Simulation summary

formula, space group, theory, remark, result, lab value
Dy2O3, Ia-3, RPBE, -, V/N 16 A^3/atom, volume 15.01 Å³/atom (diffraction)
Cs2CrO4, Pnma, PBE, -, unit-cell edge length a 8.581 Å; cell parameter along the b axis 6.419 Å; cell parameter along the c axis 11.468 Å, "a = 8.363, b = 6.226, c = 11.135 Å (diffraction, on the paper's own axes)"
rock-salt NaBr, Fm-3m, r2SCAN+rVV10, -, V/N 26 A^3/atom, volume 26.64 Å³/atom (diffraction)
fluorite ThO2, -, "PET-OMat, Reuss's bound at 300 K, on a structure that the potential relaxed and DFT didn't", -, bulk modulus B 175 GPa, bulk modulus 195.3 GPa
Rb4Ge(P2S6)2, C2/c, HSEsol, -, E_form -0.8 eV atom⁻¹, -
β-PdH, -, RPBE, -, polycrystalline shear modulus G 33.7 GPa; tensile modulus (isotropic) 94.3 GPa; isotropic Poisson's ratio 0.401; C11 179 GPa; C12 150 GPa; C13 150 GPa, -
Mg2Si, Fm-3m, optB88-vdW, -, polycrystalline shear modulus G 46.0 GPa; tensile modulus (isotropic) 108 GPa; isotropic Poisson's ratio 0.168; C11 117 GPa; C12 22.7 GPa; C13 22.7 GPa, "shear modulus 47.6 GPa (single crystal, isotropic average of measured single-crystal elastic constants), Young's modulus 110 GPa (resonant ultrasound), Poisson's ratio 0.18, C11 121 GPa, C12 22 GPa"
rutile ZnF2, P42/mnm, PBE, the highest polar mode's, TO phonon frequency at Γ 345 cm-1, -
B6O, R-3m, PBE, -, V/N 7 A^3/atom, volume 7.34 Å³/atom (diffraction)
CeAl2, Fd-3m, optB88-vdW, -, local spin moment on Ce 0.82 μ_B, "ordered moment 0.8 μB (for Ce, approximate amplitude of sinusoidally modulated moment (spin density wave))"
LiOH, P4/nmm, r2SCANh, -, unit-cell edge length a 3.500 Å; cell parameter along the c axis 4.292 Å, "a = 3.557, c = 4.349 Å (tetragonal)"
C49 ZrSi2, -, BLYP, -, E_form -0.4 eV atom⁻¹, "formation enthalpy -159 kJ/mol (C49, 298 K)"